formula & space group & system & experimental value & functional & remark & result \\
\hline
IrPt5 & C2/m & at 12 GPa & - & r2SCAN & - & a-axis lattice constant 9.071 Å; lattice constant b 2.743 Å; length of lattice vector c 7.749 Å; crystal density 22.22 g/cm³; average nearest-neighbour interatomic distance 2.710 Å; minimum distance from Pt to its nearest neighbors 2.698 Å \\
CdSiO$_{3}$ & P2$_{1}$/c & uniaxial [010] strain of -2% & CdSiO3 (P21/c): a = 6.946, b = 7.256, c = 15.07 Å (on the paper's own axes); unstrained CdSiO3 (P21/c): density = 4.928 g/cm³ & PBEsol & - & a-axis lattice constant 7.023 Å; lattice constant b 7.136 Å; length of lattice vector c 15.18 Å; crystal density 4.959 g/cm³; average nearest-neighbour interatomic distance 1.743 Å; minimum distance from O to its nearest neighbors 1.602 Å \\
V$_{2}$Pt$_{3}$Zn & P4/mmm & under biaxial strain of +1.6% in the (110) plane & - & r2SCAN & - & a-axis lattice constant 2.729 Å; length of lattice vector c 11.54 Å; crystal density 14.55 g/cm³; average nearest-neighbour interatomic distance 2.679 Å; minimum distance from Zn to its nearest neighbors 2.729 Å; lattice strain perpendicular to the (110) planes -1.696 % \\
TaTi$_{2}$C$_{2}$ & P6$_{3}$/mmc & - & - & PBEsol & - & a-axis lattice constant 3.087 Å; length of lattice vector c 15.13 Å; crystal density 7.998 g/cm³; average nearest-neighbour interatomic distance 2.101 Å \\
C$_{6}$H$_{9}$N$_{3}$S$_{2}$ & P2$_{1}$ & under biaxial strain of +2.4% in the (001) plane & - & r²SCAN+D3(BJ) & - & a-axis lattice constant 6.257 Å; lattice constant b 7.634 Å; length of lattice vector c 10.15 Å; crystal density 1.284 g/cm³; average nearest-neighbour interatomic distance 1.177 Å; minimum distance from S to its nearest neighbors 1.676 Å \\
Cr$_{4}$SbP$_{7}$ & P1 & - & - & r2SCAN & - & a-axis lattice constant 4.465 Å; lattice constant b 6.195 Å; length of lattice vector c 6.477 Å; crystal density 5.587 g/cm³; average nearest-neighbour interatomic distance 2.335 Å; minimum distance from Sb to its nearest neighbors 2.376 Å \\
LaPtGe$_{2}$ & Cmcm & uniaxial [010] strain of +3.6% & LaPtGe2 (Cmcm): a = 4.377, b = 17.186, c = 4.394 Å (X-ray diffraction, on the paper's own axes) & r2SCAN & - & a-axis lattice constant 4.367 Å; lattice constant b 17.92 Å; length of lattice vector c 4.365 Å; crystal density 9.318 g/cm³; average nearest-neighbour interatomic distance 2.719 Å; minimum distance from Ge to its nearest neighbors 2.503 Å \\
Hf$_{2}$CSe MAX phase & - & - & a = 3.42 Å (powder, 303 K, X-ray diffraction) & r2SCAN & - & a-axis lattice constant 3.430 Å; length of lattice vector c 12.39 Å; crystal density 11.79 g/cm³; average nearest-neighbour interatomic distance 2.416 Å; minimum distance from Se to its nearest neighbors 2.764 Å; maximum distance from Se to its first-shell neighbors 2.764 Å \\
Y3GaO6 & Cmc21 & -1% biaxial strain in the (001) plane & Y3GaO6 (Cmc21): a = 8.843, b = 11.098, c = 5.398 Å (powder, 295 K, X-ray diffraction, on the paper's own axes) & HSE06 & - & a-axis lattice constant 8.742 Å; lattice constant b 10.97 Å; length of lattice vector c 5.423 Å; crystal density 5.521 g/cm³; average nearest-neighbour interatomic distance 2.023 Å; minimum distance from Y to its nearest neighbors 2.182 Å \\
Mo$_{2}$InGaO$_{8}$ & Imm2 & - & - & r2SCAN & - & a-axis lattice constant 6.569 Å; lattice constant b 6.630 Å; length of lattice vector c 6.254 Å; crystal density 6.150 g/cm³; average nearest-neighbour interatomic distance 1.961 Å; minimum distance from Mo to its nearest neighbors 1.878 Å \\
ordered Cd0.4Zn0.6Se0.2S0.2Te0.6 & Cm, No. 8 & - & - & r2SCAN & - & a-axis lattice constant 35.21 Å; lattice constant b 4.289 Å; length of lattice vector c 7.420 Å; crystal density 5.436 g/cm³; average nearest-neighbour interatomic distance 2.568 Å \\
MnNi$_{2}$As & P4/mmm & under biaxial strain of -1.6% in the (001) plane & - & PBEsol & - & a-axis lattice constant 3.514 Å; length of lattice vector c 3.693 Å; crystal density 9.005 g/cm³; average nearest-neighbour interatomic distance 2.485 Å; minimum distance from Ni to its nearest neighbors 2.485 Å; maximum distance from Ni to its first-shell neighbors 2.549 Å \\
ZrSn$_{2}$S$_{4}$Se$_{2}$ & Cm & - & - & HSE06+D3 & - & a-axis lattice constant 13.88 Å; lattice constant b 3.703 Å; length of lattice vector c 9.052 Å; crystal density 4.584 g/cm³; average nearest-neighbour interatomic distance 2.568 Å; lattice angle β of the conventional cell 106.8 degrees \\
ZrSnS$_{4}$ & P$\bar{4}$m2 & uniaxial [001] strain of -1% & - & HSE06 & - & a-axis lattice constant 7.380 Å; length of lattice vector c 10.39 Å; crystal density 3.969 g/cm³; average nearest-neighbour interatomic distance 2.551 Å; minimum distance from S to its nearest neighbors 2.540 Å; maximum distance from S to its first-shell neighbors 2.613 Å \\
hexagonal Gd$_{2}$O$_{3}$ & - & under biaxial strain of -0.8% in the (11$\bar{2}$0) plane & unstrained Gd2O3 (cubic, Ia-3): density = 7.618 g/cm³ & PBEsol & - & a-axis lattice constant 3.691 Å; length of lattice vector c 5.787 Å; crystal density 8.747 g/cm³; average nearest-neighbour interatomic distance 2.292 Å; minimum distance from Gd to its nearest neighbors 2.227 Å; maximum distance from Gd to its first-shell neighbors 2.584 Å \\
TaTi$_{3}$Si$_{4}$C$_{8}$ & R3m & at 8 GPa & - & r2SCAN & - & a-axis lattice constant 3.148 Å; length of lattice vector c 63.85 Å; crystal density 4.846 g/cm³; average nearest-neighbour interatomic distance 1.913 Å; minimum distance from Si to its nearest neighbors 1.871 Å; maximum distance from Si to its first-shell neighbors 1.910 Å \\
Rh$_{4}$CuAl$_{3}$ & R$\bar{3}$m & - & - & r2SCAN & - & a-axis lattice constant 4.193 Å; length of lattice vector c 20.59 Å; crystal density 8.838 g/cm³; average nearest-neighbour interatomic distance 2.547 Å \\
Ba$_{6}$ZrO$_{8}$ & Fm$\bar{3}$m & - & - & HSE06 & - & a-axis lattice constant 10.74 Å; crystal density 5.585 g/cm³; average nearest-neighbour interatomic distance 2.438 Å; minimum distance from Zr to its nearest neighbors 2.155 Å; maximum distance from Zr to its first-shell neighbors 2.155 Å \\
Mo$_{2}$SSe$_{3}$ & Cm & - & - & r²SCAN+rVV10 & - & a-axis lattice constant 11.77 Å; lattice constant b 6.521 Å; length of lattice vector c 8.695 Å; crystal density 6.113 g/cm³; average nearest-neighbour interatomic distance 2.483 Å; lattice angle β of the conventional cell 131.4 degrees \\
ZrNi2SiGe & I4mm & - & - & r2SCAN & - & a-axis lattice constant 3.793 Å; length of lattice vector c 29.40 Å; crystal density 7.285 g/cm³; average nearest-neighbour interatomic distance 2.404 Å \\
NpSi & P2$_{1}$/m & under biaxial strain of +4.5% in the (100) plane & - & PBEsol & doubtful: this method may have relaxed the cell to another structure than the given one & a-axis lattice constant 4.668 Å; lattice constant b 3.742 Å; length of lattice vector c 8.985 Å; crystal density 11.22 g/cm³; average nearest-neighbour interatomic distance 2.676 Å; minimum distance from Np to its nearest neighbors 2.882 Å \\
WNiP & P$\bar{6}$2m & uniaxial [0001] strain of -1.2% & - & r2SCAN & - & a-axis lattice constant 5.813 Å; length of lattice vector c 3.724 Å; crystal density 12.50 g/cm³; average nearest-neighbour interatomic distance 2.294 Å; minimum distance from W to its nearest neighbors 2.406 Å; maximum distance from W to its first-shell neighbors 3.033 Å \\
C10H18Br2N4S2Sn & P-1 & +1.2% uniaxial strain along [010] & C10H18Br2N4S2Sn (P-1): a = 8.641, b = 7.236, c = 7.337 Å (293 K, X-ray diffraction, on the paper's own axes) & r²SCAN+D3(BJ) & doubtful: the cells may differ in a second way, such as a distortion that only some of them made, so their differences needn't come from the stated change & a-axis lattice constant 6.903 Å; length of lattice vector c 8.645 Å; crystal density 2.147 g/cm³; minimum distance from Br to its nearest neighbors 2.356 Å; maximum distance from Br to its first-shell neighbors 2.356 Å; mean transverse strain ε$_{trans}$ -0.383 % \\
PbCd2ZnSe4 & Cm & -0.8% biaxial strain in the (010) plane & - & HSE06 & - & a-axis lattice constant 15.37 Å; lattice constant b 4.329 Å; length of lattice vector c 8.086 Å; crystal density 5.830 g/cm³; average nearest-neighbour interatomic distance 2.587 Å; minimum distance from Se to its nearest neighbors 2.443 Å \\
C$_{2}$HgN$_{2}$ & I$\bar{4}$2d & at 6 GPa & C2HgN2 (I-42d) at ambient pressure: a = 9.693, c = 8.896 Å (single crystal), density = 4 g/cm³ (given as specific gravity) & HSE06+D3 & - & a-axis lattice constant 9.101 Å; length of lattice vector c 7.824 Å; crystal density 5.179 g/cm³; average nearest-neighbour interatomic distance 1.328 Å; minimum distance from N to its nearest neighbors 1.153 Å; maximum distance from N to its first-shell neighbors 1.153 Å \\
Ti3Pd2PtGe2Si & Amm2 & - & - & r2SCAN & - & a-axis lattice constant 3.709 Å; lattice constant b 11.36 Å; length of lattice vector c 6.524 Å; crystal density 8.756 g/cm³; average nearest-neighbour interatomic distance 2.547 Å \\
Sn6GeSi5 & P3m1 & -1.5% biaxial strain in the (11-20) plane & - & r2SCAN & - & a-axis lattice constant 4.201 Å; length of lattice vector c 20.81 Å; crystal density 4.772 g/cm³; average nearest-neighbour interatomic distance 2.520 Å; minimum distance from Si to its nearest neighbors 2.356 Å; maximum distance from Si to its first-shell neighbors 2.591 Å \\
Ba$_{3}$ScAlO$_{6}$ & Cmcm & - & - & HSE06 & - & a-axis lattice constant 5.651 Å; lattice constant b 21.50 Å; length of lattice vector c 5.651 Å; crystal density 5.609 g/cm³; average nearest-neighbour interatomic distance 2.131 Å \\
TeAs$_{2}$ & P$\bar{3}$m1 & at 1.5 GPa & - & r²SCAN+D3(BJ) & - & a-axis lattice constant 3.902 Å; length of lattice vector c 16.30 Å; crystal density 6.432 g/cm³; average nearest-neighbour interatomic distance 2.703 Å; minimum distance from Te to its nearest neighbors 2.781 Å; maximum distance from Te to its first-shell neighbors 2.939 Å \\
TaCo$_{4}$Al$_{5}$ & P4/mmm & under biaxial strain of +0.5% in the (001) plane & - & r2SCAN & - & a-axis lattice constant 2.842 Å; length of lattice vector c 15.30 Å; crystal density 7.411 g/cm³; average nearest-neighbour interatomic distance 2.490 Å; minimum distance from Al to its nearest neighbors 2.448 Å; maximum distance from Al to its first-shell neighbors 2.458 Å \\
CH4N2O & P21212 & at 2 GPa & - & rVV10 & - & a-axis lattice constant 3.532 Å; lattice constant b 7.223 Å; length of lattice vector c 4.672 Å; crystal density 1.673 g/cm³; average nearest-neighbour interatomic distance 1.084 Å; minimum distance from O to its nearest neighbors 1.271 Å \\
Sn$_{2}$WMoS$_{8}$ & P3m1 & - & - & rev-vdW-DF2 & - & a-axis lattice constant 3.382 Å; length of lattice vector c 24.30 Å; crystal density 5.337 g/cm³; average nearest-neighbour interatomic distance 2.511 Å; minimum distance from Mo to its nearest neighbors 2.464 Å; maximum distance from Mo to its first-shell neighbors 2.466 Å \\